Simulation summary

zircon-type LuVO4 [I41/amd]; SCAN (remark: without LO-TO splitting); top zone-centre optical mode: 929 1/cm; vs experiment: highest zone-centre phonon 899 cm⁻¹ (Raman)
LiYbW2O8 (lithium ytterbium tungsten oxide) [#13]; HSEsol; lattice parameter a: 4.923 Å; lattice constant b: 5.817 Å; lattice parameter c: 10.774 Å; β: 114.64 deg